crystal, space group, system, functional, remark, result, experiment
TaNb₂P₃, Immm, -, r2SCAN+rVV10, -, electronic DOS in a window of about ±0.2 eV centered on the Fermi energy 0.638 states/eV per atom, -
Na₃Hg, Fm-3m, -, DFT-LDA, -, electronic DOS in a window of about ±0.2 eV centered on the Fermi energy 0.374 states/eV per atom; Fermi-surface average of v_F 8.879 10⁵ m/s, -
HfTi2C3, I4/mmm, -, GGA-PBEsol, -, electronic DOS in a window of about ±0.2 eV centered on the Fermi energy 0.145 states/eV per atom, -
NaCl-type tin antimonide, -, under uniaxial strain of -2% in the [111] direction, DFT-LDA, "doubtful: the k-mesh, or the interpolation on it, may be too coarse", electronic DOS in a window of about ±0.2 eV centered on the Fermi energy 0.437 states/eV per atom; Fermi-surface average of v_F 13.63 10⁵ m/s, -
Zr₂Nb₃N₅, R-3m, -, GGA-PBE, doubtful, electronic DOS in a window of about ±0.2 eV centered on the Fermi energy 0.466 states/eV per atom, -
CsCr₂P₂, I4/mmm, -, GGA-PBEsol, -, electronic DOS in a window of about ±0.2 eV centered on the Fermi energy 0.585 states/eV per atom; spin polarization near E_F 25.56 %; shear modulus (VRH average) 25.11 GPa; Young's modulus E in the Hill approximation 62.30 GPa; C11 77.87 GPa; C12 28.02 GPa, -
NbVP2, Imm2, "-4.5% biaxial strain in the (001) plane, other dimensions held", revTPSS, -, electronic DOS in a window of about ±0.2 eV centered on the Fermi energy 0.244 states/eV per atom; Fermi-surface average of v_F 3.003 10⁵ m/s, -
Mg2GeZnS4, P4mm, -, GGA-PBEsol, -, electronic DOS in a window of about ±0.2 eV centered on the Fermi energy 0.050 states/eV per atom, -
ZrVMo₂, P2/m, -, WC, -, electronic DOS in a window of about ±0.2 eV centered on the Fermi energy 1.125 states/eV per atom; Fermi-surface average of v_F 3.923 10⁵ m/s, -
hcp Co, P63/mmc, -1.6% biaxial strain in the (0001) plane, PW91, -, "electronic DOS in a window of about ±0.2 eV centered on the Fermi energy 0.915 states/eV per atom; spin polarization near E_F -65.11 %; maximum spin magnetic moment on a single atom 1.558 Bohr magnetons; average in-plane normal stress (+ tensile, − compressive) -8.424 GPa", "unstrained Co (P63/mmc): ordered moment 1.72 μB (for Co, 0 K, neutron diffraction)"
Cd3PSb, P3m1, at 2 GPa, revPBE+D3(BJ), -, electronic DOS in a window of about ±0.2 eV centered on the Fermi energy 0.257 states/eV per atom, -
AuAg₂Bi, P-6m2, -, PBEsol+D3(BJ), -, electronic DOS in a window of about ±0.2 eV centered on the Fermi energy 0.312 states/eV per atom, -
NbIr, Pmma, -, GGA-PBE, -, electronic DOS in a window of about ±0.2 eV centered on the Fermi energy 0.977 states/eV per atom; Fermi-surface average of v_F 4.190 10⁵ m/s, -
ZrSeTe, P-6m2, +2% uniaxial strain along [11-20], DFT-LDA, doubtful, electronic DOS in a window of about ±0.2 eV centered on the Fermi energy 0.390 states/eV per atom, -
Pb₂V₂Te₅, P-3m1, -, rSCAN, -, electronic DOS in a window of about ±0.2 eV centered on the Fermi energy 0.585 states/eV per atom; spin polarization near E_F 86.38 %; maximum spin magnetic moment on a single atom 2.318 Bohr magnetons, -
L12 Fe₃Pt, Pm-3m, under uniaxial strain of -2% in the [001] direction, TPSS, -, electronic DOS in a window of about ±0.2 eV centered on the Fermi energy 1.046 states/eV per atom; spin polarization near E_F -52.53 %; maximum spin magnetic moment on a single atom 2.644 Bohr magnetons, unstrained Fe3Pt (Pm-3m): ordered moment 2.7 μB (for Fe)